{"compound": "trigonal CdZnSSe", "space_group": "P3m1", "experiment": "Cd0.5Zn0.5S0.5Se0.5 (wurtzite, P63mc): band gap = 2.45 eV (film, 300 K, optical transmission)", "method": "HSE06+D3(BJ)", "calculated maximum gap around the Fermi energy [eV]": 2.030, "calculated energy gap between occupied and unoccupied states [eV]": 2.030}
{"compound": "HfTiS4", "space_group": "Pc", "system": "neutral Hf-on-Ti antisite, 24-atom cell", "method": "HSE06", "calculated maximum gap around the Fermi energy [eV]": 1.427, "calculated energy gap between occupied and unoccupied states [eV]": 1.427}
{"compound": "K2PdC2", "space_group": "P-3m1", "system": "neutral C vacancy, 30-atom cell", "experiment": "K2PdC2 (P-3m1): optical gap = 2.55 eV (at the absorption edge's inflection point, at an unstated temperature, by diffuse reflectance, on a powder)", "method": "PBE0@PBE", "calculated maximum gap around the Fermi energy [eV]": 2.510, "calculated energy gap between occupied and unoccupied states [eV]": 2.510, "total spin moment per cell [μ_B]": 2, "largest local spin magnetic moment μ_spin [μ_B]": 0.383}
{"compound": "CdCl2", "system": "Br substituting for Cl in a sheet, 1 in 24", "method": "rev-vdW-DF2", "calculated maximum gap around the Fermi energy [eV]": 3.777, "calculated energy gap between occupied and unoccupied states [eV]": 3.777}
{"compound": "monoclinic Sc5AlN6", "space_group": "P2/m", "system": "point defect O_N (site 2 of 4), 1 of 12 replaced", "method": "mBJ", "calculated maximum gap around the Fermi energy [eV]": 1.288, "calculated energy gap between occupied and unoccupied states [eV]": 0.000}
{"compound": "SiO2", "space_group": "C2", "experiment": "SiO2 (hexagonal, P3121): band gap = 8.9 eV (direct)", "method": "PBE+D3(BJ)", "calculated maximum gap around the Fermi energy [eV]": 5.580, "calculated energy gap between occupied and unoccupied states [eV]": 5.580}
{"compound": "LaYH6O6", "space_group": "P-6", "system": "neutral O interstitial, 28-atom cell", "method": "PBE", "calculated maximum gap around the Fermi energy [eV]": 4.057, "calculated energy gap between occupied and unoccupied states [eV]": 4.057}
{"compound": "Ga4SnSiO10", "space_group": "Amm2", "system": "neutral O vacancy (site 4 of 6), 48-atom cell", "method": "HSE06@PBE", "calculated maximum gap around the Fermi energy [eV]": 2.504, "calculated energy gap between occupied and unoccupied states [eV]": 2.504}